DFT results

- ordered Hf0.5Ti1.5N in Amm2: PBEsol volume 12.8 Å³ per atom
- cubic perovskite KNiF3: LDA volume 11.8 Å³ per atom
- TaSbS5 in I4mm: PBEsol (remark: doubtful) volume 32.7 Å³ per atom
- PtTiN2 in R-3m: PBE volume 10.7 Å³ per atom
- WVGe2 in Pmm2: TPSS volume 14.9 Å³ per atom
- Ca3GeS in Pm-3m: LDA volume 27.4 Å³ per atom
- ordered Ga0.5Al0.5Bi in P-4m2: RPBE volume 34.4 Å³ per atom
- In3GaSe4 in Cm, +1.2% uniaxial strain along [010]: r2SCAN+D3(BJ)-ATM volume 28.6 Å³ per atom
- ZrSiGe2S8 in Immm: MACE-MPA-0 (machine-learned potential) volume 20.7 Å³ per atom
- TiTaCo6 in P4/mmm, +3% uniaxial strain along [100]: SevenNet-0 (machine-learned potential) volume 11.9 Å³ per atom
- SrSnHf2O6 in P4/mmm, at 6 GPa: PBE volume 13.7 Å³ per atom
- GaAl2As3 in Imm2, -1.2% uniaxial strain along [100]: PBEsol volume 22.9 Å³ per atom
- Sr2ZrSnO6 in Fm-3m: rigid-ion Morse (force field) volume 13.9 Å³ per atom
- In3GaSe3S in P3m1, +2.4% biaxial strain in the (0001) plane: r2SCAN+rVV10 volume 28.2 Å³ per atom
- Ag5NiSn2 in Pmm2: LDA volume 16.6 Å³ per atom
- tetragonal rutile SnO2, +0.75% uniaxial strain along [100]: SevenNet-l3i5 (machine-learned potential) volume 12.6 Å³ per atom [experiment: unstrained SnO2 (P42/mnm): volume = 11.92 Å³/atom (diffraction)]